With PBEsol+DMFT, we obtain for Ba₂Fe₃O₈Y (P4/mmm) ((100) biaxial strain, ε = -2.25%) a largest lasting magnetic moment of any d shell in the paramagnetic regime of 4.642 Bohr magnetons and a maximum equal-time d-shell moment of 4.676 Bohr magnetons.
When CdS (F-43m) is measured, the density is 4.82 g/cm³ (cubic) and a = 5.832 Å (X-ray diffraction). With PBEsol, we obtain for cubic cadmium monosulfide (F4̄3m) a mass per unit volume of 4.835 g cm⁻³, an avg. NN distance r_NN of 2.526 Å, a lattice constant a of 5.833 Å and a smallest separation between any cadmium atom and another atom of 2.526 Å.
Calculations on KLiCrO4 (I-4) (+2% biaxial strain in the (001) plane) with vdW-DF-C09 (remark: doubtful) yield a directionally averaged hole effective mass (harmonic mean) of 6.383 m0.
Calculations on SnVS4 (P-3m1) with rVV10 (remark: without LO-TO splitting) yield a highest optical phonon frequency at Γ of 356 1/cm.
Calculations on Pb₇Se₈Sn (Fm3̄m) ((001) biaxial strain, ε = +1%) with rSCAN yield an energy relative to the unstrained structure of 2.439 meV/atom and a direction-averaged in-plane stress σ_ip (positive for tension) of 1.351 GPa.
Calculations on In₅PdY₃ (P6̄2m) with LDA yield a density of states within about 0.2 eV of the Fermi energy of 0.330 states/eV per atom.
Calculations on Lu₂O₇Pb₂ (Fd3̄m) with r2SCAN yield a strong optical absorption onset E_onset at 10 μm⁻¹ of 2.899 eV, a R(589 nm) of 19.05 %, a real part of the complex refractive index at 589 nm of 2.539, an extinction coefficient at 589 nm of 0.150, a real part of the complex refractive index at 193 nm of 2.062 and an extinction coefficient at 193 nm of 0.597.
With r2SCAN, we obtain for UNi4Al (F-43m) a V/N of 13.2 Å³ per atom.